Computed values

| Crystal | Space group | Case | Functional | Remark | Result | experimental value |
|---|---|---|---|---|---|---|
| Cd3In | R-3m | - | r2SCAN+rVV10 | - | E_f 0.0 eV atom⁻¹ | - |
| IrPTe | P2_13 | temperature: 300 | Boltzmann equation in PET-MAD, on a structure that the potential relaxed and DFT didn't | - | off-diagonal share of the lattice thermal conductivity at 300 K in an MLIP-based BTE calculation 0.14 %; four-phonon scattering fraction for heat-carrying phonons at 300 K (BTE, MLIP) 5.7 %; MFP below which phonons contribute 50% of κ_lat at 300 K (ML potential, BTE) 158.9 nm; BTE-calculated a-axis lattice thermal conductivity κL at T = 300 K using a machine learning potential (MLP) 37.29 W/(m·K); bb component of the lattice thermal conductivity tensor at 300 K (BTE with MLIP force constants) 37.29 W/(m·K); lattice thermal conductivity κL in the c direction at 300 K from the phonon BTE with a machine learning interatomic potential 37.29 W/(m·K) | - |
| Sr3Hg3Sb4 | I-43d | temperature: 300, bands: hse06, carriers: electrons, doping: 19 | r2SCAN's bands fitted to HSE06's (with spin-orbit coupling) | - | band gap used in the calculation (HSE06 with spin-orbit coupling) 0.34 eV | - |
| Mg13GeO12 | R-3m | - | DFT-PBEsol | - | shear modulus 108 GPa; E-modulus 258 GPa | - |
| LiIn3As2Se2 | P-4m2 | - | r2SCAN+rVV10 | - | E_f -0.7 eV atom⁻¹ | - |
| NiAs-type BaO | P63/mmc | - | DFT-r2SCAN | - | theoretical density 6.20 g cm⁻³; decomposition energy (negative if stable) 15 meV/atom; cohesive energy of the solid 5.18 eV atom⁻¹ | BaO (Fm-3m): density = 5.992 g/cm³, cohesive energy = 5.09 eV per atom |
| MgRu | P4/mmm | - | DFT-r2SCAN | the magnetic order is undecided | maximum magnetic moment on an individual atom 1.38 Bohr magnetons; magnetisation μ0M 0.00 T; unsigned degree of spin polarisation at EF 0.00 %; energy gain of the FM state over the most stable alternative spin configuration -3 meV per magnetic atom | - |
| YScTe2Se2 | C2/c | temperature: 600, bands: hse06, carriers: electrons, doping: 19 | AMSET without the carriers' screening of phonons (r2SCAN's bands fitted to HSE06's, with spin-orbit coupling) | - | Seebeck coefficient calculated with AMSET at 600 K and an electron concentration of 10¹⁹ cm⁻³ -380 uV/K; AMSET-calculated power factor (PF) at 600 K, maximised over electron concentration 23.0 μW/(cm K²); maximum n-type power factor along the best axis at 600 K (AMSET) 68.8 μW/(cm K²); n-type power factor anisotropy at 600 K (AMSET, best-axis peak over worst-axis value at the same doping) 206.8; peak n-type ZT at 600 K with an assumed lattice thermal conductivity 0.60 | - |
| LiSbP2O7 | C2 | - | DFT-r2SCAN | - | E_f -2.2 eV atom⁻¹ | - |
| RbAuO2 | Pmmm | temperature: 300 | DFT-r2SCAN | - | lattice thermal conductivity along [001] at 300 K obtained by solving the BTE with r2SCAN force constants 28.22 W/(m·K) | - |
| ScBeZn | P-6m2 | (11-22) surface plane | DFT-r2SCAN | - | work function 3.7 eV | - |
| MgZnTiGeN4 | I-4 | - | DFT-r2SCAN | - | volume per atom 12 Å3/atom | - |
| Ca2FeOsO6 | Cm | - | r2SCAN+U | - | E_f -2.3 eV atom⁻¹ | - |
| HfZrIr2Sb2 | P-4m2 | - | DFT-r2SCAN | - | volume per atom 21 Å3/atom | - |
| Ca2CdTe3 | P-3m1 | - | DFT-r2SCAN | - | volume per atom 31 Å3/atom | - |
| ZnIn2SnP4 | Pmn21 | - | r2SCAN+rVV10 | - | total magnetic moment per atom 0.0 Bohr magnetons per atom | - |
| Ga3GeTe2 | R3m | - | r2SCAN+rVV10 | - | volume per atom 28 Å3/atom | - |
| FeAl2V3O12 | C2/m | - | r2SCAN+U, with HSE06's ε∞ | - | highest Γ-point phonon frequency including LO–TO splitting 1069 cm-1; birefringence Δn at zero frequency 3.40 | - |
| CuTa3O8 | C2/c | - | DFT-r2SCAN | - | theoretical density 7.47 g cm⁻³; cohesive energy of the solid 6.95 eV atom⁻¹ | - |
| YGeAsO6 | P-31c | - | DFT-r2SCAN | - | compression modulus 182 GPa | - |
| Heusler Rh2MnPb | - | - | DFT-r2SCAN | - | volume per atom 16 Å3/atom | volume = 15.87 Å³/atom (diffraction) |
| K2CdZnP2 | Pmm2 | temperature: 300, mass of: P, mass: 10.0 | Boltzmann equation in r2SCAN+rVV10, with P's mass set to 10 | - | wave-like tunneling fraction of the lattice thermal conductivity at 300 K from the Boltzmann transport equation in r2SCAN with the mass of one element altered 3.77 %; four-phonon contribution to the total scattering rate of heat-carrying phonons at 300 K with one element's mass modified (BTE, r2SCAN) 12.7 %; Λ50 at 300 K (phonon BTE, r2SCAN, mass of one element changed) 20.9 nm; a-axis lattice thermal conductivity κ_lat at 300 K with mass substitution on one element (r2SCAN, phonon BTE) 3.68 W/(m·K); κL along b at 300 K (r2SCAN, phonon BTE, modified mass for one element) 1.26 W/(m·K); phonon thermal conductivity in the c direction at 300 K from the BTE with r2SCAN force constants and one element assigned a different mass 3.13 W/(m·K) | - |
| HgCdTe2 | I-42d | temperature: 300 | DFT-HSE06 | - | maximum directional lattice thermal conductivity κ_lat at T = 300 K (BTE with HSE06 force constants) 1.36 W/(m·K); HSE06-BTE average κ_lat at 300 K with no isotope scattering 1.31 W/(m·K); four-phonon scattering rate normalized to the total rate for heat-carrying phonons at 300 K (BTE at the HSE06 level) 29.6 %; thermal-conductivity-weighted median phonon mean free path at 300 K from HSE06 BTE calculations 85.7 nm; lattice contribution to the a-axis thermal conductivity at 300 K (HSE06 + BTE) 1.29 W/(m·K); lattice thermal conductivity κb at 300 K from HSE06 BTE calculations 1.29 W/(m·K) | - |
| LiSr6Mg23 | Fm-3m | (110) surface plane | DFT-r2SCAN | - | surface energy σ 0.7 J m-2 | - |
| CoCr(BO3)2 | R-3 | temperature: 300, mass of: Cr, mass: 69.7 | Boltzmann equation in r2SCAN+U, with Cr's mass set to 69.7 | without scattering by spins | r2SCAN+U Boltzmann-transport lattice thermal conductivity κ_lat at 300 K, averaged over x, y and z, with the mass of one element artificially changed 43.99 W/(m·K); lattice thermal conductivity along the most conductive direction at 300 K from the Boltzmann transport equation (r2SCAN+U, atomic mass of one element changed) 46.61 W/(m·K); lattice thermal conductivity along the least conductive direction at 300 K (BTE, r2SCAN+U, atomic mass of one element modified) 38.76 W/(m·K); ratio of highest to lowest directional lattice thermal conductivity at 300 K from the Boltzmann transport equation with r2SCAN+U and a modified atomic mass for one element 1.20; directionally averaged lattice thermal conductivity of the isotopically pure crystal at 300 K from the Boltzmann transport equation using r²SCAN+U, with an altered atomic mass for one element 44.66 W/(m·K); κ_lat(300 K) along the a axis from the BTE with r2SCAN+U force constants and mass substitution on one element 46.61 W/(m·K) | - |
| Mg8CuAg7Sb8 | C2 | temperature: 300 | Boltzmann equation in r2SCAN+rVV10 | - | isotropic average of the lattice thermal conductivity tensor at 300 K (Boltzmann transport, r2SCAN meta-GGA) 0.59 W/(m·K); minimum over directions of the lattice thermal conductivity κl at 300 K from r2SCAN Boltzmann transport 0.56 W/(m·K); highest-to-lowest directional ratio of lattice thermal conductivity κl at 300 K obtained by solving the BTE with r2SCAN force constants 1.14; mean relative phonon linewidth at 300 K (dispersion-corrected r2SCAN) 5.7 %; proportion of κ_lat due to interband phonon tunnelling at 300 K (r2SCAN with vdW interactions) 39 % | - |
| InSiPS | P6_3mc | - | TASK | - | computed Eg^dir − Eg (TASK) 1.00 eV | - |
| full-Heusler Ru2TiGe | - | - | DFT-r2SCAN | - | theoretical density 9.73 g cm⁻³; decomposition energy (negative if stable) -208 meV/atom; cohesive energy of the solid 6.05 eV atom⁻¹ | - |
| lithium-intercalated graphite (LiC6) | - | - | DFT-r2SCAN | - | theoretical density 2.22 g cm⁻³; decomposition energy (negative if stable) 2 meV/atom; cohesive energy of the solid 6.78 eV atom⁻¹; electronic density of states at the Fermi level N(EF) 0.16 per eV per atom | - |
| ScOF | P21/m | - | DFT-r2SCAN | - | average sound velocity vm 4.50 km/s; max. P-wave velocity VP over all directions 8.69 km/s; slowest speed of sound in any crystal direction 2.74 km/s; polycrystalline acoustic impedance 29.5 MRayl; Cahill's glass limit of the phonon thermal conductivity at 300 K 1.34 W/(m·K) | - |
| FeCo2Be3Si2 | P4/mmm | - | DFT-r2SCAN | - | theoretical density 5.70 g cm⁻³; cohesive energy of the solid 4.59 eV atom⁻¹; electronic density of states at the Fermi level N(EF) 0.232 per eV per atom | - |
| CaSe | P63/mmc | - | DFT-r2SCAN | - | shear modulus 34 GPa; E-modulus 83 GPa | - |